| Formula | Space group | Case | Functional | Remark | Result | lab value |
|---|---|---|---|---|---|---|
| In4Sb3P | Cm | - | r2SCAN | without LO-TO splitting | maximum zone-center phonon frequency (no LO-TO splitting) 283 cm⁻¹ | - |
| NaSnH | P21/m | - | PBEsol+SOC | - | B0 20 GPa | - |
| Rb2LiScCl6 | Fm-3m | - | evGW0@r2SCAN | - | theoretical lowest direct bandgap 7.948 eV | - |
| trigonal In3PSb2 | P3m1 | - | PET-OMat-S+D3(BJ) (machine-learned potential) | - | elastic modulus C44 14.70 GPa; Poisson's ratio (Hill) 0.327; empirical-model Hv 2.624 GPa; longitudinal sound velocity vl (polycrystalline) 3.539 km/s; transverse sound velocity vt of the polycrystalline aggregate 1.796 km/s; elastic-constant Debye temperature TD 189.2 K | - |
| hexagonal CaGa2Si2 | P63/mmc | on the lattice of CaAl2Si2 | PBEsol | - | mean distance to the closest neighbouring atom 2.576 Å; average of the 4 shortest interatomic distances from the Ga site 2.503 Å | - |
| orthorhombic TiNbPtAl3 | Amm2 | - | PBEsol | - | formation energy per atom -0.64 eV/atom | - |
| rhombohedral CdGa4As4S | R3m | - | HSE06 | - | theoretical band gap 1.30 eV | - |
| ScRh2Cu | P4/mmm | - | PET-OMat-S (machine-learned potential) | without LO-TO splitting | maximum zone-center phonon frequency (no LO-TO splitting) 233 cm⁻¹ | - |
| tetragonal Au2MgZnAs2 | P-4m2 | - | HSE06 | - | average volume per atom 20.0 Å^3/atom | - |
| rhombohedral MgSc2GeO6 | R3 | on the lattice of MgSc2SnO6 | evGW0@r2SCAN | - | theoretical band gap 6.29 eV | - |
| half-Heusler TiPtGe | - | -0.8% biaxial strain in the (001) plane | PBEsol | - | strain energy per atom 1.487 meV per atom; average of the two in-plane principal stresses (tension taken as positive) -1.528 GPa | - |
| orthorhombic HfZr2Co3Zn3In3 | Imm2 | - | HSEsol | - | average volume per atom 15.5 Å^3/atom | - |
| trigonal Sr3SSe2 | P-3m1 | at 0.5 GPa | r2SCAN+D3(BJ) | - | εs 10.0 | - |
| rhombohedral CaAg2Au3 | R3m | - | PBEsol | - | theoretical band gap 0.00 eV | - |
| trigonal NbMoSe2Te2 | P3m1 | - | rVV10 | - | formation energy per atom -0.46 eV/atom | - |
| zinc-blende BP | F-43m | -1% uniaxial strain along [110] | BLYP | - | average volume per atom 12.0 Å^3/atom | unstrained BP (F-43m): volume = 11.68 Å³/atom (diffraction) |
| orthorhombic BaAgO2 | Cmcm | - | r2SCAN | - | average volume per atom 18.0 Å^3/atom | - |
| monoclinic ordered Sn0.5Ge2.5N4 | Pm | - | r2SCAN | - | εs 10.6 | - |
| rock-salt indium nitride | - | -0.5% uniaxial strain along [111] | PBEsol | without LO-TO splitting | maximum zone-center phonon frequency (no LO-TO splitting) 276 cm⁻¹ | InN (F-43m): highest zone-centre phonon = 457 cm⁻¹ (film, Raman scattering) |
| Heusler MnCo2Si | Fm-3m | +1.5% biaxial strain in the (110) plane | PBEsol+DMFT | - | largest local d moment surviving at long times in the paramagnet 3.332 μB; largest unscreened (instantaneous) d-shell local moment 3.526 μB | - |
| triclinic As4S3O | P1 | -1.5% biaxial strain in the (001) plane | rVV10 | - | softest optical mode frequency at q = 0 (negative if unstable) 45.84 cm⁻¹ | - |
| triclinic Li6Br2I3Cl | P1 | - | PBEsol | doubtful | hole conductivity effective mass (directional harmonic mean) 1.208 m₀ | - |
| tetragonal MgZrRuAg | P4mm | - | r2SCAN | - | formation energy per atom -0.28 eV/atom | - |
| In2Al2P3As | Amm2 | on the lattice of In2Al2P3Sb | HSE06 | - | theoretical lowest direct bandgap 1.773 eV | - |
| β-gallium(III) selenide | - | - | LDA | - | theoretical band gap 1.02 eV | band gap = 1.98 eV (β, 300 K, indirect, optical absorption) |
| Na2CdI4 | I-42m | - | HSE06 | - | softest optical mode frequency at q = 0 (negative if unstable) 19.92 cm⁻¹ | - |
| hexagonal cobalt monoboride (CoB) | P63/mmc | - | r2SCAN | - | product of resistivity and electron mean free path in the ab plane 19.92 10⁻¹⁶ Ω m²; bulk resistivity × MFP, c direction 10.01 10⁻¹⁶ Ω m² | - |
| Sr2CdI6 | P-31m | at 1.5 GPa | rev-vdW-DF2 | without LO-TO splitting | maximum zone-center phonon frequency (no LO-TO splitting) 156 cm⁻¹ | - |
| orthorhombic BaYCuS3 | Cmcm | +1.12% shear strain between [001] and [010] | PBEsol | without LO-TO splitting | maximum zone-center phonon frequency (no LO-TO splitting) 320 cm⁻¹ | - |
| tetragonal manganese telluride (MnTe) | P42/mnm | - | MS-B86bl | not the ground state | largest local spin magnetic moment μ_spin 4.481 μB | MnTe (NiAs type, P63/mmc): ordered moment = 5 μB (for Mn) |
| 211 MAX phase vanadium aluminum carbide | - | - | optPBE-vdW | - | near-Fermi-level density of states (DOS, window half-width ≈ 0.2 eV) 0.594 states/eV per atom | - |
| monoclinic ScGaIn2S6 | Pm | on the lattice of ScGaBi2S6 | HSE06 | - | theoretical lowest direct bandgap 2.611 eV | - |